CaAg₄P₂(001) surface in P4₂/mnm, 4.1 Å thick; optB88-vdW; EA 3.91 eV
C14 Laves phase ScRe₂; r2SCAN; atomic volume 17.1 Å3/atom [observed: volume 17.23 Å³/atom (diffraction)]
Ta10Ge5Si in F222, neutral Ta vacancy (11-fold site), 32-atom cell, from the pure elements; r2SCAN; E_f 2.47 eV
Hf₂TiSe₂Te₄ in C2/m; vdW-DF3-opt2; density of states within about 0.2 eV of the Fermi energy 0.304 states/eV per atom
LaPdGaN in P4/nmm, neutral Ga-on-Pd antisite, 32-atom cell, from the pure elements; r2SCAN; E_f 0.69 eV
Ga₂AlBAs₄(010) surface in Cm, 5.7 Å thick; PBEsol; calculated bandgap 0.00 eV
Mg₃Ga in Pmmn, Al replacing Ga, sublattice concentration 1/8; LDA (remark: doubtful: it includes the strain energy of another functional's geometry); energy of substitution 0.36 eV
Ti₅In in Cmmm; r2SCAN; a-axis length 4.154 Å; unit-cell edge length b 12.54 Å; c 4.107 Å; crystallographic density D_x 5.498 g/cc; ⟨d_NN⟩ 2.869 Å; shortest interatomic contact 2.843 Å
TiMn₂Ga₃(100) surface in Cmmm, 7.6 Å thick; r2SCAN (remark: doubtful); density of states within about 0.2 eV of the Fermi energy 0.599 states/eV per atom; spin polarization near the Fermi level -20.17 %; largest single-site spin moment (m_max) 4.070 μB
Hf₃Si₃N₈ in C2; HSE06@PBE; calculated largest gap near E_F 3.062 eV; calculated energy gap between occupied and unoccupied states 3.062 eV
TaMoSi(010) surface in Ima2, 12.0 Å thick; r2SCAN+SOC; work function φ 3.88 eV
Nb₂PtNi in I4/mmm; r2SCAN; a-axis length 3.883 Å; c 8.049 Å
Cu₂SbTe₃(010) surface in Cc, 22.0 Å thick; HSE06; density of states within about 0.2 eV of the Fermi energy 0.387 states/eV per atom
Y2CoNiB2N2 in P-4m2, Mn substituting for Co, 1 in 4; r2SCAN; a-axis length 3.470 Å; c 7.499 Å; ⟨d⟩ from the doped site to its 4 NNs 2.058 Å; relative change in mean atomic volume 0.384 %
RbTlC2O6 in R-3; DD-PBE0; calculated largest gap near E_F 5.054 eV; calculated energy gap between occupied and unoccupied states 5.054 eV
Mn₅Ge(100) surface in Cmmm, 3.7 Å thick; optB86b-vdW+SOC (remark: doubtful); density of states within about 0.2 eV of the Fermi energy 1.093 states/eV per atom; largest single-site spin moment (m_max) 2.822 μB; maximum on-site orbital magnetic moment (absolute value) 0.017 μB
ordered In₀.₂Al₀.₈P₀.₈As₀.₂ in R3m; PET-OMAD-S+D3(BJ) (machine-learned potential); second-order elastic constant C44 32.16 GPa; ν (Hill average) 0.300; hardness (Vickers, empirical estimate) 5.602 GPa; v_L (polycrystal) 6.280 km s⁻¹; polycrystalline transverse sound velocity 3.359 km s⁻¹; elastic-constant Debye temperature T_D 403.0 K
BaPbTi₂O₆ in Pmm2; PBEsol; atomic volume 12.5 Å3/atom
Cs₂MgSnTe₄(100) surface in I4̄2m, 13.6 Å thick; HSE06; EA 3.59 eV
YB₂C(010) surface in Pbam, 13.6 Å thick; PBEsol; density of states within about 0.2 eV of the Fermi energy 0.263 states/eV per atom
Cd4HgTe5 in Cm; Stillinger-Weber (force field); lowest optical phonon frequency at Γ (imaginary shown as negative) 47.25 cm-1
Ta5Ga2C3 in R-3m, Li substituting for Ga, 1 in 8; PET-OMat-S (machine-learned potential); energy of substitution 1.15 eV
SrMg2Zn2 in I4/mmm, (100) surface, 6.6 Å film; r2SCAN+rVV10; work function φ 3.26 eV
MgY₂Te₄ in C2/m; PBEsol (remark: without LO-TO splitting); maximum zone-center phonon frequency (no LO-TO splitting) 240 cm-1
FeCoNi₂(112̄0) surface in P3̄m1, 6.2 Å thick; r2SCAN+rVV10; density of states within about 0.2 eV of the Fermi energy 0.826 states/eV per atom; spin polarization near the Fermi level -70.18 %; largest single-site spin moment (m_max) 3.288 μB
Nb₄Sn₃ in I4/mmm; PBEsol; enthalpy of formation -0.19 eV atom⁻¹
CdZrF6 in Fm-3m, (001) surface, 16.9 Å film; HSE06; EA 3.59 eV
Fe₃Co₂Pd in P4/mmm; optB88-vdW (remark: doubtful: it includes the strain energy of another functional's geometry); enthalpy of formation -0.02 eV atom⁻¹
Hf₂ZrSe₂Te₄ in P3m1; r2SCAN+D3(BJ); density of states within about 0.4 eV of the Fermi energy 0.165 states/eV per atom
Ti2Ta3Si4 in P21/c; MACE-MPA-0 (machine-learned potential); enthalpy of formation -0.65 eV atom⁻¹
NbTeS in Cm; SCAN+rVV10; density of states within about 0.4 eV of the Fermi energy 0.817 states/eV per atom
SrAuSi in P6̄m2, Sn replacing Si, sublattice concentration 1/8; r2SCAN+SOC; density of states within about 0.4 eV of the Fermi energy 0.476 states/eV per atom